First-principles data

formula	space group	case	expt.	method	remark	result
Ti2Ni3	Cmcm	+1% uniaxial strain along [100]	-	MACE-MPA-0 (machine-learned potential)	-	energy relative to the unstrained cell 0.563 meV/atom; uniaxial stress, positive in tension 1.380 GPa
cubic CmPt2	Fd-3m	at 6 gigapascals	-	r2SCAN	-	lowest optical phonon at the zone centre (negative if imaginary) 44.54 cm⁻¹
orthorhombic CCePRu2	Cmcm	biaxially strained by +0.75% in the (001) plane	-	r2SCAN	-	volume 15.1 Å³ per atom
monoclinic ordered In0.375Ga0.5Al0.125P	Pm	-	-	r2SCAN	-	hole mass (harmonic mean over directions) 0.247 m_e
tetragonal N2SrZr	I-42d	-	-	PBEsol	doubtful: the cell is unstable against strain in DFT	elastic constant C11 210.9 GPa; elastic constant C12 67.04 GPa; elastic constant C13 78.27 GPa; elastic constant C33 67.80 GPa; elastic constant C44 47.94 GPa
hexagonal GdPdSn	P-62m	at the lattice parameters of GdPdAl	-	HISS	-	density of states within about 0.2 eV of the Fermi level 0.244 states/eV per atom; spin polarisation near the Fermi level 6.05 %; largest spin moment on one atom 7.142 μB
Bi2Te3-type In2Te3	R-3m	+0.75% uniaxial strain along [11-20]	In2Te3 (tetradymite type, R-3m): a = 4.27, c = 29.65 Å (high-pressure phase); unstrained In2Te3 (F-43m): density = 5.798 g/cm³ (X-ray)	r2SCAN+D3(BJ)	-	lattice constant c 29.25 Å; density 6.579 g/cm³; mean distance to the nearest neighbour 2.928 Å; shortest distance from In to its first shell of neighbours 2.877 Å; longest distance from In to its first shell of neighbours 3.154 Å; mean transverse strain -0.263 %
tetragonal BGaZr4	P4/mcc	-	-	r2SCAN	-	volume 18.4 Å³ per atom
tetragonal N3V4	I4/mmm	-	-	r2SCAN	-	volume 9.4 Å³ per atom
tetragonal IrMnPt6	I4/mmm	-	-	PBEsol	-	volume 14.7 Å³ per atom
Pb3CdSSe3	P4mm	-	-	vdW-DF2	without LO-TO splitting	highest zone-center phonon frequency 150 cm⁻¹
Sn3Ge	I-42d	-	-	HSE12+SOC	-	density of states within about 0.2 eV of the Fermi level 0.403 states/eV per atom
hexagonal HfSSe	P63mc	-	-	LDA	-	volume 22.4 Å³ per atom
orthorhombic Al2LaO6Sc	Imm2	biaxially strained by +1.6% in the (001) plane	-	rSCAN	-	calculated smallest direct gap 4.312 eV
monoclinic Br2C6F4	P21/c	-	-	r2SCAN+D3(BJ)	-	hole mass (harmonic mean over directions) 2.331 m_e
SnGe	C2/m	+0.8% biaxial strain in the (001) plane	-	r2SCAN	-	volume 29.0 Å³ per atom
ThCu2P2	P-3m1	-	volume = 18.18 Å³/atom (diffraction)	MACE-MPA-0 (machine-learned potential)	-	volume 18.3 Å³ per atom
orthorhombic ordered Cd0.2Hg0.6Mg0.2Se	Imm2	at 3 gigapascals	-	PBEsol	-	reflectance at 589 nm 31.37 %; refractive index at 589 nm 3.319; refractive index at 193 nm 2.188; extinction coefficient at 193 nm 1.701
tetragonal Al2GaZr	I4/mmm	-	-	PET-OMAD-S (machine-learned potential)	without LO-TO splitting	highest zone-center phonon frequency 299 cm⁻¹
rhombohedral indium sulphide	R-3c	under uniaxial strain of +1% in the [11-20] direction, other dimensions fixed	unstrained In2S3 (β, I41/amd): band gap = 2.1 eV (indirect)	HSE06	-	calculated band gap 1.39 eV
tetragonal Fe6SnTl	P4/mmm	FM ordering	-	BEEF-vdW	-	density of states within about 0.2 eV of the Fermi level 0.927 states/eV per atom; spin polarisation near the Fermi level -51.06 %; largest spin moment on one atom 2.562 μB
trigonal HgSeSi	P3m1	at 1 gigapascals	-	PBEsol	-	density of states within about 0.2 eV of the Fermi level 0.299 states/eV per atom; mean Fermi velocity 8.322 10⁵ m/s
ZnCN2	P63/mmc	-	ZnCN2 (I-42d): band gap = 4.32 eV (indirect gap)	evGW0@r2SCAN	-	calculated band gap 3.91 eV
TiZnPb2	P4/mmm	-	-	HSE03	-	elastic constant C33 122.7 GPa; elastic constant C44 14.45 GPa; Poisson's ratio (Hill average) 0.373; longitudinal speed of sound in a polycrystal 3.073 km/s; transverse speed of sound in a polycrystal 1.383 km/s; elastic Debye temperature 165.6 K